{"formula": "Al1 In1 N4 Sc2", "sg": "P2/m", "case": "-0.5% biaxial strain in the (001) plane", "xc": "LDA", "lowest optical phonon at the zone centre (negative if imaginary) [cm⁻¹]": 154.2, "mean electronic relative permittivity": 8.418, "long-wavelength refractive index (mean over directions)": 2.901}
{"formula": "B5 Mn11 W6", "sg": "C2/m", "xc": "PBE", "lattice constant a [Å]": 11.06, "lattice constant b [Å]": 7.720, "lattice constant c [Å]": 6.689, "β of the conventional cell [°]": 120.4}
{"formula": "C1 Pb1 Si1 Sn1", "sg": "P3m1", "xc": "rev-vdW-DF2", "volume [Å³ per atom]": 20.2}
{"formula": "GeS", "case": "sheet, +1.6% uniaxial strain in its plane, at right angles to a shortest lattice vector, other dimensions held", "xc": "PBEsol", "electron affinity [eV]": 3.37}
{"formula": "Mo1 O6 W1", "sg": "P4/n", "case": "+1% biaxial strain in the (001) plane", "xc": "SevenNet-l3i5 (machine-learned potential)", "remark": "doubtful", "volume [Å³ per atom]": 14.6}
{"formula": "Ag1 Cu1 Pt1", "sg": "P3m1", "xc": "PBEsol", "density [g/cm³]": 14.13, "mean distance to the nearest neighbour [Å]": 2.638, "lattice constant a [Å]": 2.737, "lattice constant c [Å]": 6.639, "mean distance from the Ag site to its 12 nearest neighbours [Å]": 2.753}
{"formula": "Se4 Sn1 Zr1", "sg": "Imma", "case": "-1% biaxial strain in the (100) plane", "xc": "PBE", "density of states within about 0.4 eV of the Fermi level [states/eV per atom]": 0.271, "energy relative to the unstrained cell [meV/atom]": 1.075, "mean in-plane stress, positive in tension [GPa]": -0.587}
{"formula": "wurtzite indium monoarsenide", "experimental value": "InAs (F-43m): volume 27.79 Å³/atom (diffraction)", "xc": "PBEsol", "volume [Å³ per atom]": 28.2}